Calculated properties

LuO3Sc [R32] by GGA-PBE => lowest optical-branch frequency at the BZ center (negative for an imaginary mode) 141.1 cm^-1
Mo2TaTe8Ti [Pmm2] by r2SCAN meta-GGA (remark: doubtful: it includes the strain energy of another functional's geometry) => E_f -0.4 eV/atom
SnGe [Pmm2], -2% uniaxial strain along [010] by SevenNet-l3i5 (machine-learned potential) => mean atomic volume 29 Å³ per atom
Ga3Y [Pm-3m] by DFT-LDA (remark: doubtful) => average Fermi velocity 6.605 10⁵ m/s
Pt3Bi2Se2 [I213], +2% uniaxial strain along [110], other dimensions held by GGA-PBE => near-Fermi-level density of states (DOS, window half-width ≈ 0.4 eV) 0.284 states/eV per atom, total energy per atom referenced to zero strain 2.316 meV/atom, σ_uniaxial (tensile > 0) 1.575 GPa
Zr5C2N3 [I4/mmm] by GGA-PBEsol => E_f -1.6 eV/atom
CoSiV [Pnma], -0.5% equibiaxial strain in (001) by GGA-PBE => mean atomic volume 12 Å³ per atom; vs lab value: unstrained CoSiV (Pnma): volume 12.23 Å³/atom (293 K, diffraction)
face-centered cubic magnesium metal by r2SCAN meta-GGA => near-Fermi-level density of states (DOS, window half-width ≈ 0.2 eV) 0.441 states/eV per atom, average Fermi velocity 11.31 10⁵ m/s, G_Hill 15.81 GPa, Hill Young's modulus E_H 41.88 GPa, C11 47.65 GPa, C12 35.77 GPa; vs lab value: Mg (hcp, P63/mmc): shear modulus 17 GPa, Young's modulus 44 GPa
BiFeS3 [R3m], pressure: 8 GPa by GGA-PBEsol => a-axis lattice constant 6.313 Å, c-axis lattice parameter 7.346 Å, crystal density 7.093 g cm⁻³, average nearest-neighbor distance ⟨d_NN⟩ 2.262 Å, shortest Fe–neighbor distance in the first coordination shell 2.165 Å, distance from Fe to its farthest first-shell neighbor 2.294 Å
GeO6Si2 [C222], +1.5% equibiaxial strain in (001) by rigid-ion Morse (force field) => total energy per atom referenced to zero strain 2.697 meV/atom, mean in-plane normal stress in the tension-positive convention 1.924 GPa
HfS2Se2W [P3m1] by rev-vdW-DF2 => a-axis lattice constant 3.403 Å, c-axis lattice parameter 12.62 Å, crystal density 7.666 g cm⁻³, average nearest-neighbor distance ⟨d_NN⟩ 2.528 Å
hexagonal europium sesquioxide by r2SCAN meta-GGA => magnetic moment 2.4 μ_B/atom